## HgAl2Po4 (I-4)
r2SCAN+rVV10 results
cell volume per atom: 34.9 Å³ per atom

## tetragonal Sn$_{5}$Ga$_{3}$ (P4/mmm)
r²SCAN results
cell volume per atom: 24.1 Å³ per atom

## triclinic C$_{10}$H$_{8}$N$_{2}$S (P$\bar{1}$)
r2SCAN+rVV10 results
cell volume per atom: 10.0 Å³ per atom
experiment: volume = 10.49 Å³/atom (120 K, diffraction)

## orthorhombic RuPaNi$_{2}$O$_{8}$ (Cmmm)
r2SCAN+U results
cell volume per atom: 11.4 Å³ per atom

## monoclinic Ho$_{5}$CeN$_{6}$ (C2/m)
r²SCAN results
cell volume per atom: 14.5 Å³ per atom

## hexagonal Al$_{7}$Mn$_{5}$Sc$_{6}$ (P6$_{3}$/mcm)
r²SCAN results
cell volume per atom: 17.6 Å³ per atom

## orthorhombic Cu$_{2}$Pd$_{7}$Mn$_{2}$ (Imm2)
r²SCAN results
cell volume per atom: 14.6 Å³ per atom

## monoclinic Sn$_{2}$Pd$_{6}$Sc (C2/m)
r²SCAN results
cell volume per atom: 16.6 Å³ per atom

## monoclinic TmDy$_{2}$K$_{3}$O$_{6}$ (C2/m)
r²SCAN results
cell volume per atom: 15.8 Å³ per atom

## trigonal VMg$_{2}$Tl$_{3}$F$_{9}$ (P$\bar{3}$m1)
r2SCAN+U results
cell volume per atom: 13.9 Å³ per atom

## Mo$_{6}$SnS$_{8}$ Chevrel phase
r²SCAN results
cell volume per atom: 18.9 Å³ per atom
experiment: volume = 18.39 Å³/atom (diffraction)

## triclinic C$_{16}$H$_{20}$MnN$_{10}$O$_{4}$S$_{2}$ (P$\bar{1}$)
r2SCAN+rVV10 results
cell volume per atom: 10.1 Å³ per atom

## triclinic C$_{18}$H$_{14}$Cl$_{4}$N$_{2}$O$_{6}$ (P$\bar{1}$)
r2SCAN+rVV10 results
cell volume per atom: 10.8 Å³ per atom
experiment: volume = 11.39 Å³/atom (296 K, diffraction)

## Y3Ni2Ge3 (Cmcm)
r²SCAN results
cell volume per atom: 19.0 Å³ per atom

## monoclinic Hf$_{2}$NpLi$_{3}$S$_{6}$ (C2/m)
r²SCAN results
cell volume per atom: 18.5 Å³ per atom

## hexagonal RhTa$_{3}$Zr$_{2}$ (P6$_{3}$/mmc)
r²SCAN results
cell volume per atom: 19.3 Å³ per atom

## monoclinic RuV (P2/m)
r²SCAN results
cell volume per atom: 13.4 Å³ per atom
experiment: RuV (Pm-3m): volume = 13.50 Å³/atom (diffraction)

## HfZr5 (P-62m)
r²SCAN results
cell volume per atom: 23.3 Å³ per atom

## ScAlGe (Pnma)
r²SCAN results
cell volume per atom: 17.8 Å³ per atom

## rhombohedral InCu$_{8}$Mg$_{3}$ (R3m)
r²SCAN results
cell volume per atom: 14.1 Å³ per atom

## triclinic CuTlRbBr$_{6}$ (P1)
r2SCAN+U+rVV10 results
cell volume per atom: 32.9 Å³ per atom

## tetragonal PtVHf$_{2}$ (P4/mmm)
r²SCAN results
cell volume per atom: 18.1 Å³ per atom

## NaPuSnCl6 (P-31c)
r2SCAN+rVV10 results
cell volume per atom: 28.3 Å³ per atom

## TiSnS2 (R-3m)
r²SCAN results
cell volume per atom: 21.2 Å³ per atom

## rhombohedral Ba$_{3}$VB$_{3}$O$_{9}$ (R$\bar{3}$)
r2SCAN+U results
cell volume per atom: 13.3 Å³ per atom

## monoclinic OsAg$_{3}$Cl$_{2}$F$_{6}$ (C2/m)
r²SCAN results
cell volume per atom: 17.8 Å³ per atom

## orthorhombic VTaO$_{4}$ (Cmmm)
r2SCAN+U results
cell volume per atom: 11.1 Å³ per atom

## monoclinic CaSiO$_{3}$ (P2$_{1}$/m)
r²SCAN results
cell volume per atom: 13.1 Å³ per atom
experiment: CaSiO3 (P-1): volume = 13.26 Å³/atom (diffraction)

## monoclinic Sn$_{6}$Au$_{3}$Pt (P2$_{1}$/c)
r²SCAN results
cell volume per atom: 23.8 Å³ per atom

## orthorhombic Ni$_{8}$Ge$_{2}$P (Immm)
r²SCAN results
cell volume per atom: 11.3 Å³ per atom

## monoclinic Ir$_{3}$V$_{2}$MgSb$_{3}$ (Cc)
r²SCAN results
cell volume per atom: 18.9 Å³ per atom

## monoclinic PbSr$_{2}$F$_{8}$ (Cm)
r²SCAN results
cell volume per atom: 13.6 Å³ per atom